Calculations on HgMg2STe2 (space group P3m1) with PET-OMat-S (machine-learned potential) yield a cell volume per atom of 31.2 Å3/atom.
With PBEsol, we obtain for SnGe3Si2N8 (space group Pm) (+2.25% shear strain between [001] and [010]) a total energy per atom referenced to zero strain of 1.294 meV/atom and a σ_shear of 1.491 GPa.
Calculations on Ag2SbPS4 (space group C2/m) with PET-OMAD-S (machine-learned potential) yield a bulk modulus B0 of 82 GPa.
With PBEsol, we obtain for HfNbSi4 (space group Amm2) a density of states within about 0.2 eV of the Fermi energy of 0.443 states/eV per atom.
With LDA, we obtain for ZrSi2O6 (space group C222) (4.5 GPa) a CBM effective mass of 0.55 m_e.
Calculations on Sn2GeSeTe2 (space group P3m1) with PBEsol yield a cell volume per atom of 27.8 Å3/atom.
Calculations on MnFe2Ni9 (space group P4/mmm) with PBEsol yield a net magnetic moment μ of 1.18 μ_B/atom.
Calculations on Sn3GeO8 (space group C2/m) (+4.5% biaxial strain in the (010) plane) with PBEsol yield a first-shell Sn bond distance (max.) of 2.189 Å and a strain along the (010) plane normal of -2.553 %.
With PBE, we obtain for NaBaIn2GaP4 (space group P-42m) (-4.5% uniaxial strain along [001]) a lattice parameter along the a axis of 6.598 Å, a c lattice constant of 5.816 Å, a D_calc of 3.827 g cm⁻³, an avg. NN distance rNN of 2.627 Å, a shortest Na–neighbor distance in the first coordination shell of 2.564 Å and a first-shell Na bond distance (max.) of 2.564 Å.
With MACE-MPA-0 (machine-learned potential), we obtain for NaCu4Bi2 (space group R-3m) (remark: doubtful: it relaxed to a cell whose proportions differ from the given one's by over 8%) a Hill-averaged shear modulus GH of 6.80 GPa, an isotropic Young's modulus in the Voigt–Reuss–Hill (VRH) scheme of 19.16 GPa, an elastic constant C11 of 67.50 GPa, an elastic constant C12 of 41.96 GPa, an elastic constant C13 of 22.78 GPa and an elastic constant C33 of 34.11 GPa.
With r2SCAN+rVV10, we obtain for Co9PtNi2 (space group P4/mmm) a calculated energy band gap of 0.00 eV.
Calculations on CaZnSn2 (space group P4/mmm) with PBEsol+D3(BJ) yield a density of states within about 0.2 eV of the Fermi energy of 0.478 states/eV per atom.
Calculations on InAlS3 (space group R-3) with WC yield a formation enthalpy of -0.98 eV per atom.
With MACE-MPA-0 (machine-learned potential), we obtain for 2H-ZnS (wurtzite input cell) a cell volume per atom of 20.3 Å3/atom. Measurements on ZnS (P63mc) find a volume of 19.81 Å³/atom (diffraction).
With SCAN, we obtain for MoTi2Al6 (space group C222) a cell volume per atom of 16.0 Å3/atom.
Calculations on In3SbP2 (space group I-4m2) ((110) in-plane biaxial strain of -1.5%, no out-of-plane cell relaxation) with WC (remark: without LO-TO splitting) yield a maximum zone-center phonon frequency (no LO-TO splitting) of 313 cm⁻¹. Measurements on In3SbP2 (alloy, F-43m) find a highest zone-centre phonon of 295 cm⁻¹ (film, room-temperature Raman scattering).
Calculations on GaSn (space group Imm2) with PBE yield a lattice parameter along the a axis of 5.478 Å, a lattice parameter b of 16.68 Å, a c lattice constant of 3.138 Å, a D_calc of 6.546 g cm⁻³, an avg. NN distance rNN of 2.841 Å and a shortest Ga–neighbor distance in the first coordination shell of 2.731 Å.
Calculations on B4N3As (space group C2/m) (using the B4N3P cell parameters) with rVV10 yield an avg. NN distance rNN of 1.528 Å and an average nearest-neighbor distance at the 3-coordinate As site of 2.030 Å.
With GFN1-xTB (tight binding), we obtain for Si3Ge2Sn (space group P3m1) (-1% [1-100] uniaxial strain) a total energy per atom referenced to zero strain of 0.749 meV/atom and a longitudinal stress in uniaxial tension (+) or compression (−) of -0.889 GPa.
Calculations on a two-dimensional structure of Bi4OSe5 with PBE0@PBE yield a calculated direct band gap of 2.461 eV.
With r2SCAN, we obtain for AuGaO2 (space group P3m1) (remark: doubtful) a density of states within about 0.2 eV of the Fermi energy of 0.254 states/eV per atom.
With PBE+rVV10L, we obtain for SnSi5 (space group P3m1) a cell volume per atom of 22.6 Å3/atom.
With PBEsol, we obtain for iodargyrite (AgI) (remark: doubtful) a static dielectric constant of 6.9. As measured, it has a static permittivity of 7 (β, wurtzite).
Calculations on ilmenite-type MnNiO3 (ε_biax = +0.8% in the (0001) plane) with PBEsol yield a lattice parameter along the a axis of 4.890 Å, a c lattice constant of 13.28 Å, a D_calc of 5.856 g cm⁻³, an avg. NN distance rNN of 1.889 Å, a shortest Mn–neighbor distance in the first coordination shell of 1.873 Å and a first-shell Mn bond distance (max.) of 1.946 Å. In experiments on unstrained MnNiO3 (ilmenite, R-3), a = 4.905 Å (298 K).
Calculations on Pr2O3 (space group P-3m1) (+3% [1-100] uniaxial strain) with PBEsol yield a cell volume per atom of 14.6 Å3/atom. Measurements on unstrained Pr2O3 (P321) find a volume of 15.40 Å³/atom (diffraction).
With WC, we obtain for ilmenite-type MgSnO3 (ε_biax = -1.5% in the (0001) plane) a cell volume per atom of 11.4 Å3/atom.
With PBE, we obtain for ScZnTlC2 (space group P-4m2) (15 GPa) a lattice parameter along the a axis of 3.724 Å, a c lattice constant of 5.272 Å, a D_calc of 7.692 g cm⁻³, an avg. NN distance rNN of 2.211 Å, a shortest C–neighbor distance in the first coordination shell of 2.160 Å and a first-shell C bond distance (max.) of 2.160 Å.
Calculations on a sheet of SnZnTe2 with LAK yield a CBM effective mass of 0.35 m_e.
Calculations on HfGeO4 (space group P-4m2) with GW (G₀W₀@PBE) yield a calculated direct band gap of 1.906 eV.
Calculations on corundum-type In2O3 (space group R-3c) (shear strain of +3% between the [1-100] and [0001] directions) with r2SCAN (remark: doubtful) yield a directionally averaged hole effective mass (harmonic mean) of 1.598 m_e.
Calculations on a two-dimensional structure of BiSbS3 with PBEsol yield a lattice parameter along the a axis of 3.894 Å, a lattice parameter b of 9.199 Å, an avg. NN distance rNN of 2.579 Å and a thickness d from the bottommost to the topmost atom of 6.135 Å.
With HSE06@PBE, we obtain for GeSiO4 (space group P2_1) (shear strain of +0.75% between the [001] and [010] directions) a calculated energy band gap of 5.91 eV.